Within PBEsol, BaSrTi2O6 (Amm2, no. 38) (-1.2% biaxial strain in the (001) plane) is found to have a strain-induced change in total energy of 4.150 meV/atom and a mean in-plane stress (negative in compression) of -4.632 GPa.
When GeHfO4 (I41/a) is measured, the volume is 10.34 Å³/atom (diffraction). GeHfO4 (P63mc, no. 186) was studied in PBEsol, where its cell volume per atom equals 25.3 A^3/atom.
A freestanding sheet of CuSe was studied in SevenNet-l3i5 (machine-learned potential) (remark: without LO-TO splitting), where its ω_max(Γ) equals 240 cm^-1.
Within PBEsol+U, MgZnIr4O8 (F-43m, no. 216) is found to have an electron effective mass of 0.48 m_e.
InGa3O6 (R3, no. 146) (+3% biaxial strain in the (0001) plane, other dimensions held) was studied in LDA, where its ⟨dNN⟩ equals 1.981 Å, its shortest bond length from O to its first coordination sphere equals 1.953 Å and its maximum first-shell bond length around oxygen equals 2.276 Å.
As measured, unstrained KZnF3 (Pm-3m) has a volume of 13.29 Å³/atom (diffraction). Within PBEsol, perovskite KZnF3 (Pm-3m, no. 221) (-1% uniaxial strain along [001]) is found to have a cell volume per atom of 13.3 A^3/atom.
Within rSCAN, Sn3SiO8 (Immm) (+2.25% biaxial strain in the (001) plane) is found to have a calculated smallest direct gap of 1.641 eV.
Experiment gives VMn (Pm-3m) a volume of 12.19 Å³/atom (diffraction). VMn (Pm-3m, no. 221) was studied in MS2, where its cell volume per atom equals 11.6 A^3/atom.
Within PBE+D3(BJ), Mo4S3Se4Te (Pm, no. 6) is found to have a cell volume per atom of 19.3 A^3/atom.
Sr2BiNbO6 (Pmm2, no. 25) was studied in PBE (remark: doubtful), where its electron effective mass equals 1.93 m_e.
MgCd3Se2Te2 (P3m1) was studied in PET-OMat-S (machine-learned potential), where its bulk elastic modulus equals 39 GPa.
Within r2SCAN, Pd2Co2GeSi (P-6m2, no. 187) (remark: not the ground state; doubtful) is found to have a cell volume per atom of 13.2 A^3/atom.